DFT results

compound; symmetry; case; method; remark; result; observed
Au₃SnP₇; P2₁/m; -; r2SCAN+rVV10; -; net moment 0.00 μB per atom; -
Hg8Zn7NiO16; R-3m; -; r2SCANh; -; energy of formation -0.95 eV per atom; -
ordered Hg₀.₁₂₅Cd₀.₈₇₅In₂Br₄; C2/m; -; HSEsol; -; volume 32.0 Å³ per atom; -
Fe₂Co₃Ge (001); Immm; slab: large; BEEF-vdW, on RPBE's structures; -; adsorption energy of O by BEEF-vdW -0.15 eV; -
Ti2IrGa3; P63/mmc; (0001) surface; r²SCAN; -; "adsorption energy of H by r2SCAN -0.53 eV; adsorption energy of OH by r2SCAN -1.535 eV; adsorption energy of H less that of OH by r2SCAN 1.01 eV"; -
Tl₂SiS₃; P-1; -; r2SCAN+rVV10; -; energy of formation -0.69 eV per atom; -
zircon-type yttrium chromate(V); -; -; r2SCAN+U; -; "density 4.31 g/cm³; energy above competing phases -8 meV/atom"; -
Th3Ni4Si4; Immm; -; r²SCAN; -; volume 17.7 Å³ per atom; -
PbTe₂; I4/mcm; -; GGA-PBEsol; -; energy of formation -0.19 eV per atom; -
gallium vanadate (GaVO₄); I-4; -; HSE; -; calculated band gap 5.01 eV; -
Y5BS4; I4/m; -; r2SCAN+rVV10; -; energy of formation -2.02 eV per atom; -
B1-molybdenum mononitride; -; nonmagnetic calculation; r²SCAN; -; volume 10.1 Å³ per atom; MoN (P63mc): volume 10.01 Å³/atom (diffraction)
Ag₂ZnSnSe₂S₂; P1; -; HSE; -; calculated band gap 1.33 eV; -
FeB-type titanium monosilicide (210); -; -; GGA-PBEsol; -; surface energy 1.78 J/m²; -
Ti2Cu; I4/mmm; (001) surface; r²SCAN; -; adsorption energy of OH by r2SCAN -2.37 eV; -
antifluorite rubidium oxide; Fm-3m; -; HSE; -; "calculated least direct gap 3.30 eV; calculated band gap with spin-orbit coupling 2.64 eV; density 4.00 g/cm³; energy above competing phases -78 meV/atom"; density 4 g/cm³
BaMgPb; P4/nmm; -; r2SCAN+rVV10; -; volume 33.5 Å³ per atom; -
BaZrTeO₆; P-31c; -; PBEsol ΔSCF, scaled to measurement; -; estimated energy of Ce³⁺'s lowest 4f-5d absorption 3.90 eV; -
Mg₂ZnSe₂S; Cmc2₁; start: r²SCAN; GW (G0W0 from r2SCAN); -; calculated band gap 4.27 eV; -
Nb3NiSi3; C2/m; (001) surface, no spin; r²SCAN; -; work function 4.32 eV; -
high-temperature barium germanate; -; Fᵢ; r2SCAN, against HSE06's band edges; -; "defect's donor level, below the conduction-band bottom 4.69 eV; defect's deepest level, from the nearer band edge 1.52 eV; defect's acceptor level, above the valence-band top 1.52 eV"; -
ordered Sn₀.₂₅Ge₀.₇₅O₂; Immm; -; G0W0 with spin-orbit coupling; -; calculated band gap 3.88 eV; -
CaCu₃Al₂ (21-30); P6/mmm; -; r²SCAN; -; work function 3.43 eV; -
D03 Fe₃Ge (110); -; -; r²SCAN; -; adsorption energy of O by r2SCAN -0.938 eV; -
ScRh2Tl; Fm-3m; -; r²SCAN; -; volume 16.8 Å³ per atom; -
Ba₃SiI₂; Fddd; -; r2SCAN+rVV10; no self-trapped carrier was found; hole self-trapping energy 0.00 eV; -
KBiF6; P42/mcm; -; r2SCAN+rVV10; -; volume 16.9 Å³ per atom; KBiF6 (P-4c2): volume 17.33 Å³/atom (diffraction)
Fe₃Co₃Ge₂ (112); Pmmm; -; r²SCAN; -; work function 4.65 eV; -
Rh3Pb7; Im-3m; (211) surface; r²SCAN; -; work function 3.94 eV; -
Cd2ZnSe2S; Cmc21; interstitial Be; r2SCAN+rVV10; -; change of the cell's net moment with one Be atom added 0.00 μB; -
CuGe₁₂Si₁₆As₃; P1; -; the study of doping limits (r2SCAN, against HSE06's band edges); -; "n-type doping limit below the conduction-band bottom 0.85 eV; p-type doping limit above the valence-band top 0.36 eV"; -
Nb₅Ga₄ (10-10); P6₃/mcm; -; LDA; -; surface energy 2.22 J/m²; -